Computed values

TiRh₄Al₃ (P4/mmm), neutral V_Al (site 2 of 3), supercell size: 32 atoms by DFT-HSE06 → D(E) averaged from about 0.4 eV below to about 0.4 eV above EF 0.250 states/eV per atom
La₆SiP₂S₃ (C2/m), neutral Si_P, 36 atoms per supercell, pure elements as reference by DFT-HSE06 (remark: doubtful: it includes the strain energy of another functional's geometry) → formation energy 2.2 eV
Ag, (311)-oriented slab, ca. 10 Å thick by DFT-PBEsol → a 2.866 Å, b lattice parameter 9.504 Å, average nearest-neighbor distance 2.803 Å, geometric thickness (center to center of the outermost atoms) 8.342 Å
ordered Hf₀.₂₅Zr₀.₂₅Ti₀.₅S₂, 2D form by DFT-HSE06 → VBM depth below vacuum 6.7 eV
Co₃Ni₃Si₄ (Pmm2) by DFT-r2SCAN → D(E) averaged from about 0.4 eV below to about 0.4 eV above EF 0.547 states/eV per atom, near-EF spin polarization -19.94 %, largest single-site spin moment (m_max) 1.300 μB
HfTa₃C₄ (Cmmm), neutral Ta_Hf, supercell size: 32 atoms by DFT-r2SCAN → D(E) averaged from about 0.4 eV below to about 0.4 eV above EF 0.289 states/eV per atom
Sn₂Se₃ (P3̄m1), 2D form, number of layers: 1 by HSE06+D3(BJ) → work function Φ 5.0 eV
LaPt₂ZnSi (P4/nmm) by DFT-PBEsol → D(E) averaged from about 0.4 eV below to about 0.4 eV above EF 0.685 states/eV per atom
Mg3Cd2BeS3Te3 (Cm) by WC → formation energy from the elements -0.8 eV/atom
MgZn₂O₃ (P2₁/m) by DFT-PBEsol → calculated maximum gap around the Fermi energy 1.800 eV, calculated E_LUMO − E_HOMO 1.800 eV; vs experiment: MgZn2O3 (alloy, P63mc): band gap = 3.99 eV (film, optical transmission)
Ba₅O₄(1 0 1) surface (I4/m), 9.3 Å slab by DFT-PBEsol → E_surf 0.3 J/m2
MgNiN(1 1 0) surface (P4/mmm), 13.2 Å slab by DFT-PBEsol → D(E) averaged from about 0.2 eV below to about 0.2 eV above EF 0.591 states/eV per atom, near-EF spin polarization -2.40 %
AgSbSe₃(1 0 0) surface (C2/m), 20.4 Å slab by r²SCAN+SOC → work function Φ 5.4 eV
NpNi2Ge2 (I4/mmm) by DFT-HSE06 (remark: not the ground state) → D(E) averaged from about 0.2 eV below to about 0.2 eV above EF 0.482 states/eV per atom, near-EF spin polarization -7.25 %, largest single-site spin moment (m_max) 3.244 μB
Zr₄InSiC₂ (P6̄m2), neutral Cᵢ, 32 atoms per supercell, pure elements as reference by MACE-MPA-0 (machine-learned potential) → formation energy 0.7 eV
Ag₃PTe₄(1 0 0) surface (Pmn2₁), 8.6 Å slab by HSE03 → CBM depth below vacuum 3.3 eV
VSn2TaTe7Se (Pm) by r²SCAN+D3(BJ) → atomic volume 29 Å³ per atom
TiRhCo₂ (P4/mmm) by vdW-DF-cx → D(E) averaged from about 0.4 eV below to about 0.4 eV above EF 1.329 states/eV per atom
Cu₂HgGeS₂Se₂ (C2), I_Se, site fraction 1/8 by DFT-PBEsol → calculated E_LUMO − E_HOMO 0.000 eV
Sc3Zn2Ga (P4/mmm) by DFT-PBEsol → bulk elastic modulus 85 GPa
NaCaCoH₆ (F4̄3m) by DFT-HSE06 → a 6.959 Å, density 2.524 g/cm3, average nearest-neighbor distance 1.742 Å, minimum interatomic distance 1.535 Å
ordered ZrSnS₂.₅Se₁.₅ (P3m1), P_S (site 4 of 5), site fraction 1/20 by PBE0 (remark: doubtful) → calculated maximum gap around the Fermi energy 1.022 eV
Zr₂NbAg(1 1 0) surface (P4/mmm), 7.2 Å slab by DFT-r2SCAN → calculated band gap Eg 0.0 eV
Zr3TaN4 (R-3m), neutral N vacancy (next to 6 Zr), 32-atom cell, from the pure elements by DFT-r2SCAN → formation energy 3.5 eV
ordered AlP₀.₅As₀.₅ (C2/m) by OFR2 → D(E) averaged from about 0.4 eV below to about 0.4 eV above EF 0.208 states/eV per atom
LaIrPd (Imma) by PET-OMAD-S (machine-learned potential) → bulk elastic modulus 141 GPa
Rb4KF5 (I4/m), (100) surface, 8.8 Å film by DFT-PBEsol → E_surf 0.2 J/m2
MgTe(0 1 0) surface (Pmmn), 14.0 Å slab by BLYP → CBM depth below vacuum 2.9 eV
RbGaCr₂O₈ (C2/m), Sr_Rb, site fraction 1/4 by DFT-r2SCAN (remark: doubtful) → ΔE_sub -2.2 eV
Fe₂Co₄Pd₃Pt₃ (Cm) by DFT-r2SCAN → D(E) averaged from about 0.4 eV below to about 0.4 eV above EF 0.810 states/eV per atom, near-EF spin polarization -59.32 %, largest single-site spin moment (m_max) 3.122 μB
As2O3, sheet by HSE12 → CBM depth below vacuum 1.6 eV
Nb6WPd (I4/mmm), (100) surface, 11.4 Å film by DFT-PBEsol → E_surf 2.5 J/m2